DFT results

SevenNet-l3i5+D3(BJ) (machine-learned potential) gives In2AlN3 (space group Imm2, #44) (-3.6% uniaxial strain parallel to [001]) an energy relative to the unstrained cell of 4.953 meV/atom and a uniaxial stress, positive in tension of -3.078 GPa. In experiments on Tl2SnCl6 (Fm-3m), the volume is 27.53 Å³/atom (diffraction). PBEsol predicts that Tl2SnCl6 (space group Fm-3m, #225) has a volume of 26.8 Å³/atom. LDA gives MgScGaO4 (space group R3m, #160) (under uniaxial strain of +4.5% in the [0001] direction, other dimensions fixed) (remark: doubtful) a hole mass (harmonic mean over directions) of 2.515 m_e. PBE gives Y2NiGa8 (space group P4/mmm, #123) a net moment of 0.00 μB/atom.